Calculated properties

crystal  space group  case  theory  result  experiment
chalcopyrite LiAlTe2  -  -  DD-RSH-CAM with spin-orbit coupling  calculated VBM–CBM gap 3.36 eV  -
Pt1 Tm3  Pnma  -  r2SCAN meta-GGA  compression modulus 64 GPa  -
Be1 Hg3 Te4  P-43m  -  phonons at Γ and the response to a field (r²SCAN+rVV10)  static permittivity entered in the AMSET transport calculation 18.8; effective polar optical phonon energy 12 meV  -
cubic ZrOS  -  -  r2SCAN meta-GGA  net magnetization 0.00 μ_B/atom  -
Al8 Ca1 Fe4  I4/mmm  -  r2SCAN meta-GGA  largest site-resolved magnetic moment 2.13 μ_B; net magnetization 0.48 T; absolute spin polarisation at the Fermi level 35 %; energy of the lowest non-ferromagnetic order relative to the ferromagnetic state 26 meV per magnetic atom  ordered moment = 0.714 μB (for Fe, 4 K, neutron powder diffraction)
Te1 Ti2  C2/m  -  r2SCAN meta-GGA  compression modulus 70 GPa  -
Cd1 Lu2 S4  Fd-3m  -  PBEsol, with HSE06's band energies  acoustic-phonon resistivity share ρac/ρ for electrons (nearest 5%) 0.00 %; electron momentum relaxation time 26 fs; electron mobility along the highest-mobility axis (full matrix elements) 160 cm² V⁻¹ s⁻¹; n-type Seebeck coefficient magnitude predicted by that model for 10¹⁸ carriers/cm³ 280 uV/K; DOS effective mass m*d of electrons with HSE06 band energies 0.26 m₀; product of the electron mobility and the 3/2 power of the relative DOS effective mass 22 cm² V⁻¹ s⁻¹  -
Ca2 O6 Sn1 Ti1  P21/c  temperature: 300  r2SCAN meta-GGA  lattice thermal conductivity along the most conductive direction at 300 K (BTE, r2SCAN) 6.14 W m⁻¹ K⁻¹; direction-averaged phonon thermal conductivity of the isotopically pure crystal at 300 K from the Boltzmann transport equation with r2SCAN 5.81 W m⁻¹ K⁻¹; four-phonon scattering rate of heat-carrying phonons normalized to their total rate at 300 K (Boltzmann equation, r2SCAN functional) 7.9 %; phonon mean free path at 50% cumulative lattice thermal conductivity at 300 K (BTE, r2SCAN) 31.8 nm; lattice thermal conductivity along the a axis at 300 K from the Boltzmann transport equation with r2SCAN 5.72 W m⁻¹ K⁻¹; r2SCAN lattice thermal conductivity κL in the b direction at 300 K from the phonon Boltzmann equation 5.55 W m⁻¹ K⁻¹  -
Be1 Hg1 Se2  I-42d  -  r²SCAN with the gap of HSE06, with independent particles  largest principal refractive index at 1310 nm 2.85  -
Ga1 Ni2  P63/mmc  -  r²SCAN, with independent particles  365 nm k value of the film 1.83; film n at 365 nm 2.32  -
stannite-type Cu2FeGeS4  -  -  r2SCAN meta-GGA  phonon mean free path at 50% cumulative lattice thermal conductivity at 300 K (BTE, r2SCAN) 165.3 nm; four-phonon scattering rate of heat-carrying phonons normalized to their total rate at 300 K (Boltzmann equation, r2SCAN functional) 14.2 %  -
Br1 Cs2 O2  C2/m  (110) face  r²SCAN+rVV10  surface energy γ 0.22 J/m^2  -